DFT results

HfZr2SiN4 [No. 25] | SevenNet-l3i5 (machine-learned potential) | lowest optical phonon at the zone centre (negative if imaginary): -280.5 cm⁻¹
cubic BaTiO3 [Pm-3m], -1% uniaxial strain along [001] | rigid-ion Morse (force field) | volume: 12.8 Å³ per atom; vs measured: unstrained BaTiO3 (Pm-3m): volume = 13.61 Å³/atom (diffraction)
NaGaSe2 [No. 187], on the lattice of InGaSe2 | PBE+D3(BJ) | mean distance to the nearest neighbour: 2.595 Å | mean distance from the Na site to its 4 nearest neighbours: 2.824 Å
MnP-type iron arsenide, +3% biaxial strain in the (001) plane | PET-OMat-S (machine-learned potential) | volume: 13.9 Å³ per atom; vs measured: unstrained FeAs (Pnma): volume = 13.81 Å³/atom (diffraction)